Q: What does r2SCAN give for half-Heusler ScPdSb?
A: The ΔHf is -1.14 eV/atom.

Q: What does r2SCAN give for the nickel hafnium rhenium oxide Ni2HfRe3O12 (Cmmm)?
A: The mass density is 8.77 g/cm^3, the E_compound − E_competing phases is 81 meV per atom, the cohesion energy is 5.90 eV/atom and the Fermi-level density of states is 0.30 per eV per atom.

Q: What does r2SCAN give for Si3B2N6 (I-43m)?
A: The average volume per atom is 10.9 Å^3/atom.

Q: What does r2SCAN give for the calcium scandium indium oxide Ca2Sc2InO2 (I4/mmm)?
A: The average volume per atom is 17.9 Å^3/atom.

Q: What does r2SCAN give for the potassium molybdenum oxide KMoO3 (Cmmm) (remark: the magnetic order is undecided)?
A: The largest local moment is 0.36 μB, the saturation magnetisation μ_0M_s is 0.00 T, the abs((N_↑ − N_↓)/(N_↑ + N_↓)) at EF is 0.00 % and the energy of the lowest non-ferromagnetic order relative to the ferromagnetic state is -2 meV per magnetic atom.

Q: What does r2SCAN give for LuZrN2 (P4/nmm)?
A: The average volume per atom is 12.6 Å^3/atom.

Task: estimate the HSE06 result for B11C3N10 (P-6m2).
Answer: calculated minimum direct band gap 2.21 eV

Task: estimate the HSE06 result for LiBiMg7Sn3O16 (P1).
Answer: calculated minimum direct band gap 3.05 eV

Q: What does HSE06 give for Ba4La2Ti3Nb2O18 (R-3m)?
A: The average volume per atom is 13.2 Å^3/atom.

Task: estimate the the study of a defect (r2SCAN, against HSE06's band edges) result for nitrogen incorporated on the oxygen sublattice (N(O)) in NaW2O5(AsO4) (P2_12_12_1).
Answer: peak position of the acceptor luminescence band 0.33 eV

Task: estimate the r2SCAN+rVV10 result for AlB2-type YB2.
Answer: weighted surface energy of the Wulff shape 2.08 J m-2, Wulff shape flatness 1, Wulff shape elongation 1.17 and nanoparticle formation energy (size 5 nm) -0.452 eV/atom

Task: estimate the r2SCAN+rVV10 result for the (211) face of thallium lanthanum chloride Tl2LaCl5 (Pnma) (remark: perhaps lowered by a distortion).
Answer: specific surface energy 0.33 J m-2

Task: estimate the HSE06 result for alpha-Rh2O3.
Answer: calculated minimum direct band gap 2.73 eV, mass density 8.10 g/cm^3 and E_compound − E_competing phases -153 meV per atom
Experimentally, Rh2O3 (R-3c) has a density of 8.2 g/cm³ (rhombohedral). Experimentally, Rh2O3 (III, Pbca) has a band gap of 1.2 eV.

Q: What does r2SCAN+D4 give for Bi2Ge3Se6 (Cm)?
A: The Wulff shape elongation is 1.06 and the fraction of the Wulff shape covered by the predominant {hkl} family is 55 %.

Q: What does r2SCAN give for the potassium niobium oxide KNb13O33 (P1)?
A: The ΔHf is -2.87 eV/atom.

Task: estimate the r2SCAN result for the lithium manganese nitride LiMn5N6 (C2/m).
Answer: largest local moment 3.25 μB, saturation magnetisation μ_0M_s 0.00 T, abs((N_↑ − N_↓)/(N_↑ + N_↓)) at EF 0.00 % and energy of the lowest non-ferromagnetic order relative to the ferromagnetic state -81 meV per magnetic atom

Q: What does r2SCAN give for In2VO4(AsO4) (Pmc2_1)?
A: The bulk modulus K is 77 GPa.

Q: What does HSE06 give for PrO(NO3) (P-62c) (remark: 4f levels left out)?
A: The calculated band-gap energy is 3.23 eV.

Q: What does r2SCAN give for the bismuth magnesium oxide Bi2Mg6O9 (P-3)?
A: The shear modulus G is 28 GPa and the Young's modulus of elasticity is 65 GPa.

Q: What does r2SCAN+rVV10 give for the strontium calcium tin telluride SrCa2SnTe4 (I4/mmm)?
A: The net magnetization is 0.00 μ_B/atom.

Q: What does r2SCAN give for the (311) face of AuBe5-type ZrCu5?
A: The specific surface energy is 1.86 J m-2.

Task: estimate the a hybrid's calculation of manganese's light (HSE06 ΔSCF on r2SCAN+U's structure, scaled to measurement) result for Mg3(SO4)2(SeO4) (Cmcm).
Answer: Mn²⁺ emission energy 1.77 eV

Task: estimate the r2SCAN+U result for FeCrTeO6 (P42nm).
Answer: net magnetization 0.22 μ_B/atom

Q: What does HSE06 give for orthorhombic-I HfO2?
A: The net magnetization is 0.00 μ_B/atom.